DFT results

Formula	Symmetry	System	experiment	Method	Result
HfMoN2	P-6m2	-	-	PET-OMat-S (machine-learned potential)	atomic volume 11 A^3/atom
Ge3SnSi2N8	Pm, No. 6	-	-	r2SCAN+D3(BJ)	calculated E_gap 2.8 eV
alpha-germanium monoselenide	-	isolated sheet, 4-layer-thick film	GeSe (Pnma): band gap 1.26 eV (nanostructure, 4 layers, diffuse reflectance)	rev-vdW-DF2	calculated E_gap 0.9 eV
Sc3AlN4	P4/mmm	neutral Sc vacancy (site 2 of 2), 32-atom cell	-	PBEsol	mean outward NN displacement Δr around the defect 0.123 Å; max. displacement of host atoms 0.179 Å